{"compound": "K2NaAlBi2", "space_group": "Ibam", "method": "DFT-HSE06", "calculated min. direct gap [eV]": 1.10}
{"compound": "NaAs₂O₃Cl", "space_group": "R3m", "method": "DFT-HSE06", "calculated min. direct gap [eV]": 5.53}
{"compound": "AlTlSBr₂", "space_group": "Immm", "method": "DFT-HSE06", "calculated min. direct gap [eV]": 3.71}
{"compound": "MgBa₂Br₆", "space_group": "Fm3̄m", "method": "DFT-PBE", "calculated min. direct gap [eV]": 3.52}
{"compound": "Rb₂I₃Br₃", "space_group": "Pmc2₁", "method": "r²SCAN+rVV10", "calculated min. direct gap [eV]": 2.20}
{"compound": "beryllium fluoride", "space_group": "I4̄m2", "method": "DFT-HSE06", "calculated min. direct gap [eV]": 10.11}
{"compound": "K2BiTaO6", "space_group": "P4/mbm", "method": "DFT-HSE06", "calculated min. direct gap [eV]": 0.61}
{"compound": "K3LuSb2", "space_group": "Ibam", "method": "DFT-HSE06", "calculated min. direct gap [eV]": 1.64}
{"compound": "BeSrO₂", "space_group": "C2/c", "system": "ISPIN = 1", "method": "DFT-r2SCAN", "calculated min. direct gap [eV]": 5.36}
{"compound": "Ti₃MgLa₂Ba₂O₁₂", "space_group": "R3̄m", "method": "r²SCANh", "calculated min. direct gap [eV]": 3.72, "mass density [g/cm³]": 6.14, "energy relative to the most stable decomposition products [meV/atom]": 21}
{"compound": "hexagonal rubidium manganese trichloride", "space_group": "P6₃/mmc", "method": "DFT-HSE06", "calculated min. direct gap [eV]": 5.50}
{"compound": "BaFe2O4·H2O", "space_group": "Cm", "method": "r²SCAN+rVV10", "calculated min. direct gap [eV]": 2.61}
{"compound": "ZrLa₂CaO₆", "space_group": "P2₁/c", "method": "DFT-HSE06", "calculated min. direct gap [eV]": 6.16}
{"compound": "VCu₂TlS₄", "space_group": "Ama2", "method": "r²SCAN+rVV10", "calculated min. direct gap [eV]": 1.26}
{"compound": "ThBaTeO₆", "space_group": "P6̄c2", "method": "DFT-HSE06", "calculated min. direct gap [eV]": 4.06}
{"compound": "Cs2AgCl4", "space_group": "Cmmm", "method": "DFT-HSE06", "calculated min. direct gap [eV]": 0.69, "mass density [g/cm³]": 3.59, "energy relative to the most stable decomposition products [meV/atom]": 25}
{"compound": "filled skutterudite Fe₄NpP₁₂", "method": "DFT-HSE06", "calculated min. direct gap [eV]": 0.78}
{"compound": "AgCsBr₂", "space_group": "Cmcm", "method": "HSEsol", "calculated min. direct gap [eV]": 3.63, "mass density [g/cm³]": 5.06, "energy relative to the most stable decomposition products [meV/atom]": 0}
{"compound": "Li2MgGe", "space_group": "F-43m", "method": "DFT-r2SCAN", "calculated min. direct gap [eV]": 1.75}
{"compound": "Sr2MgWO6", "space_group": "I4/m", "experimental value": "band gap = 3.6 eV (powder, diffuse reflectance)", "method": "DFT-HSE06", "calculated min. direct gap [eV]": 4.50}
{"compound": "AcYS₃", "space_group": "Cmcm", "method": "DFT-HSE06", "calculated min. direct gap [eV]": 2.30}
{"compound": "GeO2", "space_group": "Pa-3", "experimental value": "GeO2 (rutile, P42/mnm): band gap = 4.68 eV (10 K, optical absorption); GeO2 (tetragonal, P42/mnm): density = 6.3 g/cm³", "method": "DFT-HSE06", "calculated min. direct gap [eV]": 3.19, "mass density [g/cm³]": 6.78, "energy relative to the most stable decomposition products [meV/atom]": 249}
{"compound": "NiZrS2", "space_group": "P3m1", "method": "DFT-HSE06", "calculated min. direct gap [eV]": 1.02}
{"compound": "Tl₃SeO₄F", "space_group": "P4̄3m", "method": "DFT-HSE06", "calculated min. direct gap [eV]": 4.21, "mass density [g/cm³]": 6.71, "energy relative to the most stable decomposition products [meV/atom]": 20}